Q: What does LDA give for the Co-Ni-Cu compound CoNi2Cu (space group P4mm, #99)?
A: The net moment is 0.6 μB/atom.

Q: What does LDA give for strontium ruthenium oxide (SrRuO3) (space group P4/mmm, #123)?
A: The net moment is 0.0 μB/atom.
Experimentally, SrRuO3 (orthorhombic distorted perovskite (GdFeO3 type), Pnma) has a saturation moment per atom of 0.28 μB (high-field magnetization).

Q: What does r2SCAN give for potassium vanadium tungsten oxide (KVW2O9) (space group Cmmm, #65)?
A: The net moment is 0.0 μB/atom.

Q: What does PBEsol give for gadolinium iron oxide (GdFeO3) (space group Pm-3m, #221) (at 20 GPa)?
A: The net moment is 1.9 μB/atom.
Measurements on GdFeO3 (orthoferrite, Pnma) at ambient pressure find a saturation moment per atom of 0.0098 μB (in a saturating field, weak ferromagnetic moment of canted antiferromagnet).

Q: What does PBEsol give for the Fe-Co-Ni compound Fe7Co4Ni3 (space group P4/mmm, #123)?
A: The net moment is 2.0 μB/atom.

Task: estimate the PBE+U result for barium cobalt aluminum fluoride (Ba2CoAlF9) (space group P2_1, #4).
Answer: net moment 0.2 μB/atom

Task: estimate the PBE result for the Ni-Al compound Ni3Al2 (space group P4/mmm, #123) (+0.75% biaxial strain in the (001) plane).
Answer: net moment 0.0 μB/atom

Q: What does PBE give for barium manganese nickel oxide (Ba2MnNiO6) (space group P4/mmm, #123) (+0.5% uniaxial strain along [110])?
A: The net moment is 0.4 μB/atom.